| Crystal | Space group | Case | Theory | Remark | Result | measured |
|---|---|---|---|---|---|---|
| GaAl2BP4 | Pmm2 | Si substituting for B, 1 in 4 | PBEsol | - | calculated largest gap near E$_{F}$ 0.639 eV; calculated energy gap between occupied and unoccupied states 0.000 eV | - |
| BiSI | Pnma | - | PBE | - | volume per atom 35 Å³ per atom | volume 29.62 Å³/atom (diffraction) |
| PbSb$_{2}$O$_{3}$S$_{3}$ | No. 8 | - | HSE06@PBE | - | calculated largest gap near E$_{F}$ 2.807 eV; calculated energy gap between occupied and unoccupied states 2.807 eV | - |
| HfZrS4 | C2/m | sheet, 2 layers | PBE+D3(BJ) | - | electron affinity χ 5.3 eV | - |
| TlBi$_{2}$ | No. 191 | neutral point defect V$_\text{Bi}$, 36-atom host supercell, Bi-rich regime | rSCAN | doubtful: it includes the strain energy of another functional's geometry | defect formation enthalpy ΔH$_{f}$ 0.3 eV | - |
| Hf$_{2}$RuNi | No. 123 | (110) face, thickness t = 6.8 Å | PBE | - | mean nearest-neighbour (NN) spacing 2.700 angstrom; film thickness (nucleus to nucleus) 4.586 angstrom; shortest interatomic distance 2.604 angstrom | - |
| CoSi2 | I4/mmm | Sn substituting for Si, under -1.2% of biaxial strain in the (001) plane, 1 in 16 | PET-MAD-S 1.6 (machine-learned potential) | - | ΔE$_{sub}$ 1.8 eV | - |
| Si$_{2}$CGe | No. 156 | point defect S$_\text{C}$, 1-in-9 replacement | PBE | - | density of states within about 0.4 eV of the Fermi energy 0.196 states/eV per atom | - |
| zinc-blende GaSb | F-43m | (110) surface, 13.0 Å film | PBEsol | - | electron affinity χ 4.1 eV | electron affinity 4.06 eV (single crystal, (110) face, photoelectric threshold minus gap) |
| AlAg$_{3}$ | No. 221 | - | EAM (force field) | - | Debye characteristic temperature from elastic data 245.8 K | - |
| zinc-blende BP | No. 216 | (110) face, thickness t = 16.1 Å | HSE06@PBE | - | electron affinity χ 4.7 eV | - |
| GeS | - | sheet | PBE0@PBE | - | VBM depth below vacuum 5.9 eV | - |
| Sn$_{3}$SiO$_{8}$ | No. 148 | point defect Bi$_\text{Sn}$, 1-in-6 replacement | PBEsol | doubtful: the moment doesn't fit the electron count, so bands are partly filled on this k-mesh | net μ$_{spin}$ per cell 0.867 μB; maximum site-projected spin moment 0.165 μB | - |
| BiSi$_{2}$TaO$_{8}$ | No. 119 | (100) face, thickness t = 6.9 Å | HSE06@PBE | - | calculated bandgap energy 4.2 eV | - |
| Mg$_{2}$H$_{2}$O$_{3}$ | No. 164 | neutral point defect V$_\text{H}$, 28-atom host supercell, chemical potentials taken from the elemental phases | r2SCAN+D3(BJ) | - | defect formation enthalpy ΔH$_{f}$ 2.8 eV | - |
| ZrTaC2 | R-3m | - | PBEsol | - | density of states within about 0.4 eV of the Fermi energy 0.275 states/eV per atom | - |
| Y$_{3}$InN$_{4}$ | No. 166 | point defect Cd$_\text{Y}$ (site 1 of 2), 1-in-12 replacement | r2SCAN | - | calculated largest gap near E$_{F}$ 1.419 eV; calculated energy gap between occupied and unoccupied states 0.000 eV | - |
| Heusler Ru$_{2}$TiSn | No. 225 | (110) face, thickness t = 4.4 Å | r2SCAN | - | surface energy 2.1 J/m² | - |
| FeNiO$_{2}$ | No. 123 | - | SevenNet-l3i5 (machine-learned potential) | - | energy of mixing ΔE$_{mix}$ (reference states: FeO and NiO, both in space group Fm$\bar{3}$m) 149.2 meV/atom | - |
| gupeiite (Fe$_{3}$Si) | - | (110) face, thickness t = 5.9 Å | PBE | - | net magnetization 1.6 μB per atom | - |
| Ti$_{3}$W$_{2}$Si$_{3}$ | No. 193 | - | optB88-vdW | - | formation energy -0.5 eV per atom | - |
| rammelsbergite (NiAs$_{2}$) | No. 58 | - | PBEsol | - | density of states within about 0.4 eV of the Fermi energy 0.369 states/eV per atom | - |
| W2Si3Ge | Amm2 | - | MACE-MPA-0 (machine-learned potential) | - | isotropic shear modulus μ (Hill approximation) 179.4 GPa; E$_{Hill}$ 440.8 GPa | - |
| MgZn$_{5}$GaAl$_{3}$O$_{12}$ | No. 8 | - | MACE-MPA-0 (machine-learned potential) | - | isotropic shear modulus μ (Hill approximation) 52.07 GPa; E$_{Hill}$ 140.8 GPa; ω$_{max}$(Γ) of the simulation cell 741.3 cm^-1; energy of mixing ΔE$_{mix}$ (reference states: Zn$_{6}$GaAl$_{3}$O$_{12}$ and Mg$_{6}$GaAl$_{3}$O$_{12}$, both in space group Cm) -2.027 meV/atom; Hill-averaged Poisson ratio 0.352; polycrystalline P-wave velocity 6.951 km/s | - |